| crystal | symmetry | case | theory | remark | result | measured |
|---|---|---|---|---|---|---|
| Cs2NaMnH6 | P-3m1 | -3% biaxial strain in the (0001) plane | DFT-HSE06 | - | highest spin moment of any atom 2.142 μB | - |
| rhombohedral Sr₂La₂NiW₂O₁₂ | R-3m | - | DFT-PBEsol | - | highest spin moment of any atom 1.523 μB | Sr2La2NiW2O12 (R-3): ordered moment = 1.84 μB (for Ni, 1.7 K, neutron powder diffraction) |
| trigonal KMnBiCl₆ (potassium manganese bismuth chloride) | P312 | - | PBEsol+SOC | - | highest spin moment of any atom 4.402 μB; magnitude of the largest atomic orbital magnetic moment 0.004 μB | - |
| C14H10Cl4FeO2S7 | P-1 | - | rev-vdW-DF2+U | - | highest spin moment of any atom 4.044 μB | - |
| MnGeO3 | C2/c | spins alternating (001) planes | DFT-PBEsol | - | highest spin moment of any atom 4.402 μB; energy difference ΔE with respect to the ferromagnetically initialised state -59.31 meV per Mn atom | MnGeO3 (C2/c): ordered moment = 4.29 μB (for Mn, 4 K, neutron powder diffraction) |
| monoclinic C₁₄H₂₀CuF₁₂N₂O₂ | P2/c | under 1.5 GPa | rev-vdW-DF2+U | - | highest spin moment of any atom 0.635 μB | - |
| tetragonal Li₂MnCl₄ (lithium manganese chloride) | I-42m | biaxially strained by +2.4% in the (001) plane | DD-r2SCANH | - | highest spin moment of any atom 4.576 μB | - |
| cubic Rb₂LiNiF₆ (rubidium lithium nickel fluoride) | Fm-3m | antiferromagnetic order between adjacent (001) planes | PBEsol+SOC | doubtful: the cells may differ in a second way, such as a distortion that only some of them made, so their differences needn't come from the stated change | highest spin moment of any atom 0.770 μB; total energy relative to the FM-initialised calculation -10.50 meV per Ni atom | - |
| wolframite-type nickel molybdate | P2/c | magnetic configuration: parallel | PBEsol+SOC | - | highest spin moment of any atom 1.453 μB; magnitude of the largest atomic orbital magnetic moment 0.136 μB | NiMoO4 (C2/m): ordered moment = 1.62 μB (for Ni, 1.5 K, neutron powder diffraction) |
| rhombohedral manganese(II) oxide | R-3m | biaxially strained by -3.6% in the (0001) plane | DFT-HSE06 | - | highest spin moment of any atom 4.497 μB | unstrained MnO (NaCl type, rhombohedrally distorted, R-3m): ordered moment = 4.7 μB (for Mn) |
| monoclinic H₂V₂O₅ | C2/m | - | DFT-HSE06 | - | highest spin moment of any atom 1.012 μB | - |
| C14H8Fe2N6O4S4 | P-1 | at 6 GPa | TM | - | highest spin moment of any atom 1.916 μB | - |
| triclinic Fe₃As₂O₈ | P-1 | biaxially strained by +2% in the (001) plane | r2SCAN+rVV10 | - | highest spin moment of any atom 3.503 μB | - |
| BiVCl6 | R-3 | +2% uniaxial strain along [0001], other dimensions held | HSEsol | - | highest spin moment of any atom 1.881 μB | - |
| FeAs3O7 | C2221 | - | DFT-r2SCAN | not the ground state; doubtful: it relaxed to a cell whose proportions differ from the given one's by over 8% | highest spin moment of any atom 4.070 μB | - |
| orthorhombic CrBrI₂ | Ama2 | - | rev-vdW-DF2+U | not the ground state | highest spin moment of any atom 3.266 μB | - |